First-principles data

Task: estimate the DFT-r2SCAN result for RhNi2Cu2Al5 [Cm].
Answer: density of states within about 0.2 eV of the Fermi energy 0.349 states/eV per atom

Q: What does DFT-PBE give for GeSi7 [I-42m]?
A: The K0 is 85 GPa.

Q: What does DFT-PBEsol give for CrTiHfN3 [I4mm] (+2.25% shear strain between [110] and [001])?
A: The magnetic moment per atom is 0.35 μB per atom.

Task: estimate the PET-OMat-S (machine-learned potential) result for L10 AuCu [P4/mmm].
Answer: volume 14.9 A^3/atom
In the lab, it shows a volume of 14.39 Å³/atom (diffraction).